Calculated properties

Formula & Symmetry & Case & lab value & Theory & Remark & Result \\
\hline
NbAsSe2 & R-3m & (0001) surface & - & r²SCAN & - & WF 5.59 eV \\
Cu$_2$ZnO$_2$ & #139 & - & - & r²SCAN & - & magnetization M 0.00 Bohr magnetons per atom \\
zinkosite (zinc sulfate) & - & - & - & r2SCAN+U, scaled to measurement & - & r²SCAN+U emission energy E$_{em}$ of Mn²⁺ 1.81 eV \\
B2 ScMg & Pm-3m & - & - & r²SCAN & - & ρ 2.47 g/cm³; atomization energy per atom 2.91 eV per atom; DOS at the Fermi level 1.013 per eV per atom \\
Si: silicon with 1 As and 2 Ga added, and 1 Si removed, structure dbc25b & - & - & - & r²SCAN & - & total energy change from the initial state -0.39 eV \\
pyrite-type palladium diarsenide (100) surface & - & - & - & r²SCAN & - & WF 5.06 eV \\
rock-salt LaS & Fm-3m & - & - & PBE & - & magnetization M 0.00 Bohr magnetons per atom \\
CeIr$_2$Zn$_2$ (112) surface & #139 & - & - & learned potential, on a structure that it relaxed and DFT didn't & - & MLIP adsorption energy of N (MLIP-relaxed structure, no DFT relaxation) 0.44 eV; MLIP adsorption energy of O (MLIP-relaxed structure, no DFT relaxation) -0.67 eV; E$_{ads}$(N) − E$_{ads}$(O) from an MLIP (MLIP-relaxed structure, no DFT relaxation) 1.11 eV \\
Pa$_2$SbTe & #225 & non-spin-polarized & - & r2SCAN+rVV10 & - & mean atomic volume 25.4 Å³/atom \\
MgIr$_3$B$_2$ & #119 & - & - & r²SCAN & - & ΔE$_f$ -0.41 eV per atom \\
ErCuAs2 & P4/nmm & - & - & r²SCAN & - & ρ 8.67 g/cm³; E$_{hull}$ (compound itself excluded from the hull) -19 meV/atom; DOS at the Fermi level 0.19 per eV per atom \\
Ca-doped Al$_{18}$Ga$_{18}$N$_{36}$ & - & - & - & HSE06 with charge correction, and PBE+U band edges corrected to HSE06 & - & trap level above the valence band edge 1.041 eV \\
AcRu$_2$B$_2$ & #70 & - & - & r²SCAN & - & ρ 9.52 g/cm³; E$_{hull}$ (compound itself excluded from the hull) -54 meV/atom; atomization energy per atom 6.22 eV per atom; DOS at the Fermi level 0.42 per eV per atom \\
Ba$_2$ZnTeO$_6$ & #166 & - & - & r²SCAN & - & ΔE$_f$ -2.21 eV per atom \\
C-face 3C-SiC(111) with a 1:1:1 mixed CN/F/P termination & - & - & - & PBEsol & counted from the hydrogen-terminated face & induced surface stress -4.55 N/m \\
TbTh$_2$Al$_7$ & #65 & - & - & r²SCAN & - & mean atomic volume 21.5 Å³/atom \\
La2Co & Pnnm & - & - & PBE & - & mean atomic volume 30.4 Å³/atom \\
Cu$_2$Al$_3$ (10$\bar{1}$0) surface & #164 & - & - & r²SCAN & - & WF 4.51 eV \\
lanthanum nitride & #44 & - & - & r²SCAN & - & calculated minimum direct band gap 1.20 eV \\
ThN$_2$H$_2$ & #62 & - & - & HSE06 & - & calculated band gap 3.77 eV \\
anti-CdCl2-type cesium oxide & #166 & - & formation enthalpy -346 kJ/mol (hexagonal, 298 K) & r2SCAN+rVV10 & - & ΔE$_f$ -1.20 eV per atom \\
HfO2: the (−111) surface of monoclinic HfO2 with 2 F, 2 N, 1 O and 1 H added, structure a549ec & - & - & - & PBEsol & - & total energy change from the initial state 0.05 eV \\
lithium orthotantalate & #13 & - & - & r2SCAN+U, scaled to measurement & - & Mn⁴⁺ R-line energy (r²SCAN+U) 1.75 eV \\
surface of Si–NH–Si dimers terminated by F (left) and NH$_2$ (right), strained by −1 percent & - & - & - & PBE & - & destabilization energy from strain and crowding -0.03 eV per dimer; ionisation energy 4.38 eV \\
YZrTi$_2$Si$_2$ & #129 & - & - & r²SCAN & - & mean atomic volume 19.1 Å³/atom \\
lithium tungstate & #122 & - & - & r²SCAN & - & self-trapping energy E$_{ST}$ for electrons 1.17 eV; self-trapped electron level depth 2.60 eV \\
(Me2N)2GeMe2 precursor at a temperature of 120 °C & - & - & - & B3LYP-D3(BJ) & - & transition state energy E$_{TS}$ on the oxide surface -0.19 eV; reaction energy E$_{rxn}$ on the oxide substrate -0.64 eV \\
6R-tantalum diselenide & - & - & TaSe2 (P63/mmc): volume 21.58 Å³/atom (diffraction) & r2SCAN+rVV10 & - & mean atomic volume 22.2 Å³/atom \\
Cd$_4$Ge$_3$Se$_{10}$ & #5 & interstitial Ag atom & - & r2SCAN+rVV10 & - & binding energy (BE) of one additional Ag atom -0.67 eV; V(host + one Ag atom) − V(host) 24.4 Å³; change in total magnetization of the cell upon insertion of one Ag atom 0.00 μ_B \\
LaNiSn & Pnma & (101) surface & - & RPBE & - & RPBE molecular adsorption energy of N$_2$ -0.64 eV \\
Sc4Ru7Ge6 & Im-3m & - & - & r²SCAN & - & ΔE$_f$ -0.65 eV per atom \\
PdS$_6$Br$_2$ & #14 & - & - & vdW-DF-cx & - & mean atomic volume 29.0 Å³/atom \\